First-principles data

Compound & Space group & Case & experimental value & Method & Remark & Result \\
\hline
LaIn$_2$NC$_2$ & P$\bar{3}$m1 & - & - & HSE06 hybrid DFT & - & calculated band gap 0.00 eV \\
ZrSnS4 & P2/m & - & - & HSE06+D3(BJ) & - & calculated smallest direct gap 1.369 eV; hole mass (harmonic mean over directions) 0.507 m_e \\
LiAgPtSn & F-43m & - & - & DFT-LDA & - & energy of formation -0.45 eV per atom \\
RuIr3 & Pmmm & - & - & vdW-DF-cx & - & density of states within about 0.2 eV of the Fermi level 0.955 states/eV per atom; mean Fermi velocity 5.388 10⁵ m/s; energy relative to the I4/mmm structure 7.45 meV/atom \\
Mo$_6$B$_2$Ge & P312 & - & - & PET-MAD-S 1.6 (machine-learned potential) & - & volume 14.6 Å³ per atom \\
Ca$_2$CdTeO$_6$ & R3 & - & Ca2CdTeO6 (P21/c): band gap = 3.9 eV (powder, diffuse reflectance) & r2SCAN meta-GGA & - & calculated smallest direct gap 2.864 eV \\
NbP & R3m & - & - & r2SCAN meta-GGA & - & density of states within about 0.2 eV of the Fermi level 0.713 states/eV per atom; mean Fermi velocity 3.849 10⁵ m/s; Drude plasma energy (mean over directions) 4.543 eV; Drude plasma energy (in the basal plane) 4.582 eV; Drude plasma energy (along c) 4.463 eV; resistivity times mean free path, ρλ (mean over directions) 10.25 10⁻¹⁶ Ω m² \\
Cd4SnTe5 & I4/mmm & - & - & r2SCAN+SOC & - & density of states within about 0.2 eV of the Fermi level 0.239 states/eV per atom \\
NbMo$_4$Si & Amm2 & - & - & r2SCAN+SOC & - & density of states within about 0.2 eV of the Fermi level 0.782 states/eV per atom \\
MgGeN2 & I-42d & -2.4% biaxial strain in the (110) plane & - & DFT (PBEsol) & - & volume 11.4 Å³ per atom \\
Cu$_2$HgSiSe$_4$ & I$\bar{4}$2m & -1.5% biaxial strain in the (001) plane & - & HISS+SOC & - & calculated smallest direct gap 1.576 eV; energy relative to the unstrained cell 2.726 meV/atom; mean in-plane stress, positive in tension -1.311 GPa \\
Ti2Nb3 & R-3m & - & - & DFT (PBEsol) & doubtful & resistivity from phonons at 300 K (in the basal plane) 54.53 μΩ cm; resistivity from phonons at 300 K (along c) 65.26 μΩ cm; electron-phonon coupling constant λ 1.334; electrons' mean free path at 300 K 1.401 nm \\
Na2Al2S3Te & C2 & - & - & r2SCAN meta-GGA & - & lattice constant a 11.18 Å; lattice constant b 6.353 Å; lattice constant c 6.616 Å; density 2.695 g/cm³; mean distance to the nearest neighbour 2.429 Å; β of the conventional cell 121.9 ° \\
ScPS2 & C2/c & - & - & r2SCAN meta-GGA & - & density 2.918 g/cm³; mean distance to the nearest neighbour 2.272 Å; lattice constant a 13.48 Å; lattice constant b 3.901 Å; lattice constant c 6.163 Å; β of the conventional cell 100.5 ° \\
Hf$_2$PdPt$_3$ & P4mm & - & - & AM05 & doubtful: it includes the strain energy of another functional's geometry & energy of formation -0.97 eV per atom \\
Sn$_2$TeSe$_4$S$_2$ & C2 & - & - & DFT-LDA & - & energy of formation -0.24 eV per atom \\